Calculated properties

- WMoTe4 [#11], [010] axis strained uniaxially by -3.6%: PBE+D3(BJ) density of states N(E) averaged over approximately EF ± 0.4 eV 0.348 states/eV per atom, total energy per atom referenced to zero strain 8.478 meV/atom, uniaxial stress σ (positive in tension) -2.402 GPa
- Mn3SnN [Pm-3m]: DFT (PBEsol) formation energy -0.29 eV per atom
- HfZr3O8 [#25], shear strain of +6.75% between the [100] and [010] directions: DFT (PBE) CBM effective mass 0.79 m0
- Sn4Ge7Si [#156], +0.8% isotropic strain within the (0001) plane: GFN1-xTB (tight binding) atomic volume 26.9 Å^3/atom
- AlB3As4 [#215]: r2SCAN meta-GGA atomic volume 16.0 Å^3/atom
- Ag2NiSn [#6]: DFT (PBEsol) atomic volume 16.3 Å^3/atom
- AuCoF3 [R-3c]: PBE+U formation energy -1.53 eV per atom
- Co10Rh5Ni [Pm]: DFT (PBEsol) atomic volume 11.6 Å^3/atom
- fcc palladium, +1% isotropic strain within the (001) plane: DFT (PBE) atomic volume 15.5 Å^3/atom; vs expt.: unstrained Pd (Fm-3m): volume 14.75 Å³/atom (diffraction)
- L12 PtCu3: DFT (PBEsol) density of states N(E) averaged over approximately EF ± 0.2 eV 0.436 states/eV per atom
- Ga4Sn3Pb [#121]: DFT (PBEsol) atomic volume 23.2 Å^3/atom
- cesium silver bismuth bromide [#123], ordered, space group P4/mmm, 33% unlike pairs: MACE-MPA-0 (machine-learned potential) atomic volume 40.0 Å^3/atom
- BaPbTeSe [#160], [0001] axis strained uniaxially by +0.5%: PET-OMAD-S (machine-learned potential) atomic volume 34.8 Å^3/atom
- In2Ga2PSb3 [#38]: r²SCAN+D3(BJ) atomic volume 29.1 Å^3/atom
- InAuO [#67], -1.5% isotropic strain within the (001) plane: DFT (PBE) maximum first-shell bond length around indium 2.390 Å, out-of-plane strain normal to (001) 2.634 %
- delta-CsPbI3 [Pnma]: rSCAN (remark: doubtful: it includes the strain energy of another functional's geometry) formation energy -1.32 eV per atom; vs expt.: formation enthalpy -538.9 kJ/mol, or -1.117 eV/atom (solution calorimetry in DMSO)
- rorisite (CaFCl): DFT (PBE) ε(0) 12.0
- NbCo2 [#227]: r²SCAN+rVV10 atomic volume 12.3 Å^3/atom; vs expt.: volume 12.95 Å³/atom (diffraction)
- Al3BN4 [#215], +3.6% isotropic strain within the (001) plane: PET-OMat-S (machine-learned potential) total energy per atom referenced to zero strain 25.75 meV/atom, ⟨σ∥⟩ (tension positive) 11.32 GPa
- Na2CO3 [C2/m], +1.2% biaxial strain in the (100) plane: DFT (PBE) (remark: doubtful) direction-averaged hole mass mh (harmonic mean) 3.130 m0
- MgZn2O3 [P3m1], +1.5% biaxial strain in the (0001) plane: HSE06@PBE calculated bandgap 2.90 eV; vs expt.: MgZn2O3 (alloy, P63mc): band gap 3.99 eV (film, optical transmission)
- HfW3Mo2N6 [#12]: DFT (PBE) unit-cell parameter a 14.94 Å, lattice parameter b 2.897 Å, unit-cell edge length c 5.787 Å, density ρ 13.34 g/cm3, ⟨dNN⟩ 2.183 Å, conventional unit cell angle β 90.12 deg
- full-Heusler Co2FeSi: r2SCAN meta-GGA atomic volume 11.0 Å^3/atom
- GeZn2O3 [#186]: r2SCAN meta-GGA atomic volume 13.6 Å^3/atom
- TiMoCN [#160]: DFT (PBEsol) formation energy -0.87 eV per atom
- AgAu4Pd [#187], P = 9 GPa: EAM (force field) atomic volume 16.0 Å^3/atom
- SnWS2Se2 [P2/m], at 4 GPa: rev-vdW-DF2 atomic volume 20.6 Å^3/atom
- In2CeAs2 [P-3m1], on the lattice of Li2CeAs2: DFT (PBE) calculated bandgap 0.00 eV
- WMoN2 [Pmm2]: DFT (PBE) unit-cell parameter a 2.869 Å, lattice parameter b 2.878 Å, unit-cell edge length c 4.976 Å, density ρ 12.44 g/cm3, ⟨dNN⟩ 2.176 Å, shortest N–neighbor distance in the first coordination shell 2.159 Å
- Pb6S5Se [#187]: DFT (PBEsol) CBM effective mass 0.27 m0
- Al4Te2SeS [Pm]: HSE06@PBE calculated bandgap 1.56 eV
- NbW [Pm-3m]: DFT (PBEsol) atomic volume 16.5 Å^3/atom